DFT results

Hg2S4SeZn3 in R3m was studied in GGA-PBEsol, where its V/N equals 22 Å³/atom.
Within PET-OMat-S (machine-learned potential), intermetallic HfZrPdAl in F-43m is found to have a V/N of 19 Å³/atom.
Within GGA-PBE, intermetallic Ag2CuSn in Pmm2 is found to have a V/N of 18 Å³/atom.
Within MACE-MPA-0 (machine-learned potential), indium aluminum selenide (InAlSe3) in R3c is found to have a wavenumber of the lowest-lying optical phonon at the Brillouin zone centre (negative if imaginary) of 54.20 1/cm.
Within PET-OMAD-S (machine-learned potential), tungsten molybdenum oxide (W3MoO12) in R-3 (+2% biaxial strain in the (11-20) plane) is found to have a V/N of 14 Å³/atom.
Within GGA-PBE, a sheet of tungsten chromium oxide (WCrO6) is found to have a calculated minimum direct band gap of 1.233 eV.
Within GGA-PBEsol, Rb4CuPBr3 in P-6m2 is found to have an average DOS within approximately ±0.2 eV of the Fermi level of 0.234 states/eV per atom, a near-EF spin polarization of 9.14 % and a maximum site-projected spin moment of 0.053 μ_B.
Within GGA-PBEsol, Cd2SSe in P3m1 (-0.5% biaxial strain in the (0001) plane) is found to have an out-of-plane strain ε⊥ for the (0001) orientation of 0.459 %.
Within GGA-PBE, dicobalt germanide in Pnma is found to have a magnetic moment of 0.4 μ_B/atom.
Within GGA-PBEsol, a sheet of HgS2SeTa is found to have an E_vac − E_CBM of 4.4 eV.
Ni2Pt3PdSi3 in Amm2 was studied in r²SCAN (remark: doubtful: it includes the strain energy of another functional's geometry), where its E_form equals -0.6 eV atom⁻¹.
Within GGA-PBEsol, calcium tin oxide (CaSn4O8) in R-3m is found to have an E_form of -1.7 eV atom⁻¹.
Within rev-vdW-DF2, AlBN2 in P-6m2 is found to have a calculated E_gap of 2.2 eV.
tungsten chromium boride (WCr2B3) in Cmcm was studied in GGA-PBE, where its V/N equals 9 Å³/atom.
A sheet of molybdenum(VI) oxide was studied in GGA-PBEsol (remark: doubtful), where its calculated minimum direct band gap equals 2.530 eV.
In experiments on CdAl2O4 (Fd-3m), the formation enthalpy is -1917 kJ/mol (298 K, Kubaschewski's thermochemical tables). Within SevenNet-0 (machine-learned potential), spinel cadmium aluminate is found to have an E_form of -2.5 eV atom⁻¹.
In experiments on Si (phase not stated), the density is 2.33 g/cm³ (p+ diffused layer). Within GGA-PBEsol, Si in Pm-3m is found to have a mass per unit volume of 2.924 g cm⁻³, a mean nearest-neighbour (NN) spacing of 2.517 Å, a lattice constant a of 2.517 Å and an average distance from the Si site to its 6 nearest neighbors of 2.517 Å.
Within GGA-PBEsol, MoAg in Cmmm is found to have an average DOS within approximately ±0.2 eV of the Fermi level of 0.671 states/eV per atom, a mean Fermi velocity ⟨vF⟩ of 5.652 10⁵ m/s, a Hill shear modulus of 58.02 GPa, an aggregate Young's modulus Y (VRH) of 158.4 GPa, a polycrystalline Poisson's ratio ν (Hill average) of 0.365 and a longitudinal wave speed cL in a polycrystal of 5.040 km s⁻¹.
SSeSi in P3m1 was studied in PBE+D3(BJ), where its Hill shear modulus equals 31.63 GPa, its aggregate Young's modulus Y (VRH) equals 76.73 GPa, its elastic modulus C12 equals 41.52 GPa, its elastic modulus C13 equals 8.82 GPa and its elastic modulus C33 equals 37.26 GPa.
Within r²SCAN, MgSn4O5 in R3m is found to have a direction-averaged hole mass mh (harmonic mean) of 3.543 m_e.
Zr2GeSiO8 in I-4 was studied in PW91, where its calculated minimum direct band gap equals 3.943 eV.
Within PET-OMat-S (machine-learned potential), intermetallic MnPtNi6 in Fm-3m (+2.25% uniaxial strain along [001], other dimensions held) is found to have a ΔE vs. the undeformed cell of 4.797 meV atom⁻¹ and an applied uniaxial stress (σ > 0 for tension) of 5.682 GPa.
Within GGA-PBEsol, intermetallic Cd3Zn3Ga2 in Amm2 (remark: doubtful) is found to have an average DOS within approximately ±0.2 eV of the Fermi level of 0.280 states/eV per atom.
Within SevenNet-l3i5 (machine-learned potential), In4AlSbAs4 in Cm (remark: without LO-TO splitting) is found to have a highest phonon wavenumber at q = 0 (without LO–TO splitting) of 332 1/cm.